DFT results

Al2GaV3Zn6 in C2/m by HISS => average volume per atom 14 Å3/atom
ordered BeS0.5Se0.5 in P-4m2, -1.6% uniaxial strain parallel to [110] by r²SCAN => average volume per atom 16 Å3/atom
Hg3SeTe2 in P63mc by SOGGA => average volume per atom 32 Å3/atom
LaPRh in I4_1md by HSE06 => average volume per atom 20 Å3/atom
As2Mg2O8Sr in R-3 by PBEsol+D3(BJ) => average volume per atom 12 Å3/atom
full-Heusler Pd2ScSn by GGA-PBEsol => average volume per atom 17 Å3/atom [expt.: volume 17.19 Å³/atom (diffraction)]
CSi3 in R-3m by r²SCAN => average volume per atom 15 Å3/atom
A-type lanthanum sesquioxide, -1.5% uniaxial strain parallel to [1-100] by PET-MAD-S 1.6+D3(BJ) (machine-learned potential) => average volume per atom 16 Å3/atom [expt.: unstrained La2O3 (Ia-3): volume 18.62 Å³/atom (diffraction)]
CsRb3I8 in Cm by rev-vdW-DF2 => average volume per atom 52 Å3/atom
CoSi in Pnma by LDA => average volume per atom 11 Å3/atom
Ca3OsSc2 in P4/mmm by GGA-PBEsol => average volume per atom 27 Å3/atom
Cd2Pb3S3Se2 in Imm2 by HSEsol => average volume per atom 32 Å3/atom
MgLaNi2P2 in P-3m1 by r²SCAN => average volume per atom 16 Å3/atom
alpha-trisilicon tetranitride, (11-20) plane strained biaxially by +1.5% by GFN1-xTB (tight binding) => average volume per atom 12 Å3/atom [expt.: unstrained Si3N4 (P31c): volume 10.49 Å³/atom (diffraction)]
zinc-blende SiGe in F-43m by LDA => average volume per atom 21 Å3/atom
Cr2F2OSe2Sr2 in I4/mmm, at 12 GPa by GGA-PBEsol => average volume per atom 14 Å3/atom
Bi2S2Te in C2/m, -1.5% uniaxial strain parallel to [100] by rVV10 (remark: doubtful: it relaxed to a cell whose proportions differ from the given one's by over 8%) => average volume per atom 30 Å3/atom
Zr2TiCu in P4/mmm by LDA => average volume per atom 18 Å3/atom
ordered Mg0.8Zn0.2Te in R3m by HSE06 => average volume per atom 33 Å3/atom
WO2 in Fm-3m, at 5 GPa by mBEEF => average volume per atom 10 Å3/atom [expt.: WO2 (P21/c) at ambient pressure: volume 11.09 Å³/atom (diffraction)]
GeH (germanium monohydride) in R-3m by rev-vdW-DF2 => average volume per atom 17 Å3/atom
NiRh2V in P4/mmm by r²SCAN => average volume per atom 13 Å3/atom
B8 baria, +1.2% uniaxial strain parallel to [1-100] by PET-OMat-S (machine-learned potential) => average volume per atom 22 Å3/atom
zinc-blende cobalt mononitride, -4.5% uniaxial strain parallel to [110] by LDA => average volume per atom 9 Å3/atom